C2H3Cl3 (Pnma): calculated and measured properties

Volume. Calculations give 15.46 Å³/atom with r2SCAN+rVV10. In the lab it is 16.98 Å³/atom (220 K, diffraction).